PET-OMAD-S (machine-learned potential) predicts that tetragonal ordered Cd0.8Zn0.2S (I-4m2, tetragonal) has a shear modulus (Hill average) of 19.31 GPa, a Young's modulus (Hill average) of 52.57 GPa, an elastic constant C11 of 94.77 GPa, an elastic constant C12 of 37.35 GPa, an elastic constant C13 of 55.86 GPa and an elastic constant C33 of 79.96 GPa.

r2SCAN+SOC gives orthorhombic MgNbPt2 (Cmmm, orthorhombic) a density of states within about 0.4 eV of the Fermi level of 0.399 states/eV per atom.

PBEsol+DMFT predicts that orthorhombic NiTe2 (Pnnm, orthorhombic) has a largest lasting moment of a d shell in the paramagnet of 0.118 μB, a largest instantaneous moment of a d shell of 1.010 μB and a mass enhancement of the quasiparticles of 1.252.

PBEsol predicts that trigonal InB2N3 (P3m1, trigonal) has a formation energy of -0.2 eV/atom.

HISS predicts that triclinic V2Al3 (P-1, triclinic) has a calculated band gap of 0.0 eV.

PBEsol+DMFT predicts that tetragonal BaRh2Ge2 (I4/mmm, tetragonal) (using the BaAg2Ge2 cell parameters) has a largest lasting moment of a d shell in the paramagnet of 0.124 μB, a largest instantaneous moment of a d shell of 1.156 μB and a mass enhancement of the quasiparticles of 1.125.

r2SCAN gives Ca2HgZnSe4 (R3m) (remark: doubtful) a mean electronic relative permittivity of 5.774 and a long-wavelength refractive index (mean over directions) of 2.403.

MS-B86bl gives cotunnite HfO2 (Pnma) a volume of 10 Å³/atom. In the lab, HfO2 (P21/c) shows a volume of 11.53 Å³/atom (diffraction).

PBEsol gives tetragonal PtRhAl2 (I4/mmm, tetragonal) an elastic constant C13 of 178.3 GPa, an elastic constant C33 of 261.2 GPa, an elastic constant C44 of 103.0 GPa, a Drude plasma energy (mean over directions) of 6.774 eV, a Drude plasma energy (in the basal plane) of 5.292 eV and a Drude plasma energy (along c) of 9.036 eV.

r2SCAN+SOC predicts that trigonal BaSi2 (P-3m1, trigonal) (-0.8% uniaxial strain parallel to [11-20]) has a volume of 25 Å³/atom. In the lab, unstrained BaSi2 (P-3m1) shows a volume of 25.20 Å³/atom (diffraction).

LDA predicts that tetragonal Mg3BN3 (P4/mmm, tetragonal) (uniaxially strained by +2.4% along [001], zero transverse strain) has a calculated smallest direct gap of 0.674 eV.

r2SCAN predicts that Heusler ScCu2In (Fm-3m) (+2% biaxial strain in the (001) plane) has a volume of 16 Å³/atom. When unstrained ScCu2In (Fm-3m) is measured, the volume is 16.09 Å³/atom (diffraction).

PET-OMat-S (machine-learned potential) gives tetragonal ordered InP0.25As0.5Sb0.25 (I-42m, tetragonal) a lowest optical phonon at the zone centre (negative if imaginary) of 50.79 cm⁻¹, a mean lattice thermal conductivity at 300 K of 13.21 W/(m K), a lattice thermal conductivity across the c axis at 300 K of 13.50 W/(m K), a lattice thermal conductivity along the c axis at 300 K of 12.63 W/(m K) and a mean lattice thermal conductivity at 300 K with a single isotope of each element of 13.25 W/(m K).

r2SCAN predicts that tetragonal ordered Ti0.5Zr0.5SnSb (P4mm, tetragonal) (remark: without LO-TO splitting) has a highest zone-center phonon frequency of 224 cm-1.

r2SCAN gives zinc-blende ZnSe (F-43m, cubic) (+1.5% uniaxial strain parallel to [111]) a calculated smallest direct gap of 1.796 eV. In experiments on unstrained ZnSe (zincblende, F-43m), the band gap is 2.67 eV.

PBEsol predicts that Rb2CaThTe4 (P2/m) has a bulk modulus of 27 GPa.

HSE06 predicts that monoclinic In3BN2SbP (Cm, monoclinic) has a calculated band gap of 0.0 eV.

rVV10 predicts that triclinic Hf3STe4Se (P1, triclinic) has a density of states within about 0.4 eV of the Fermi level of 0.201 states/eV per atom and an energy of mixing from Hf3SSe5 and Hf3STe5 in the R3 structure of 4.238 meV/atom.

HSE06 gives tetragonal Sn3Te (P4/mmm, tetragonal) a calculated band gap of 0.0 eV.

HSE06 predicts that tetragonal Ta10VMo (I4/mmm, tetragonal) has a calculated band gap of 0.0 eV.

r2SCAN+D3(BJ)-ATM gives tetragonal LaAgOSe (P4/nmm, tetragonal) (+1% uniaxial strain parallel to [001]) a lowest optical phonon at the zone centre (negative if imaginary) of 42.33 cm⁻¹, a mean electronic relative permittivity of 6.729 and a long-wavelength refractive index (mean over directions) of 2.594.

MACE-MPA-0 (machine-learned potential) predicts that trigonal CsGeSbBr6 (P312, trigonal) has an elastic constant C44 of 3.93 GPa, a Poisson's ratio (Hill average) of 0.330, a longitudinal speed of sound in a polycrystal of 2.192 km/s, a transverse speed of sound in a polycrystal of 1.104 km/s and an elastic Debye temperature of 104.6 K.

PET-OMat-S+D3(BJ) (machine-learned potential) predicts that trigonal Be3HgZn2Te6 (P3m1, trigonal) has a bulk modulus of 50 GPa.

HSEsol+SOC predicts that tetragonal BaAuZnGe2 (I4mm, tetragonal) has a density of states within about 0.2 eV of the Fermi level of 0.288 states/eV per atom.